Simulation summary

ZrGeTe (P4/nmm), +2.4% uniaxial strain along [001] by PBE+D3(BJ) -> cell parameter a 3.819 Å, lattice parameter c 8.697 Å, mass density 7.631 g/cm^3, mean NN distance 2.836 Å, shortest center-to-vertex distance in the Te coordination polyhedron 2.935 Å, first-shell Te bond distance (max.) 3.425 Å [expt.: unstrained ZrGeTe (P4/nmm): a = 3.83, c = 8.6 Å (diffraction); unstrained ZrGeTe (tetragonal, P4/nmm): density 7.51 g/cm³ (directly measured, not X-ray)]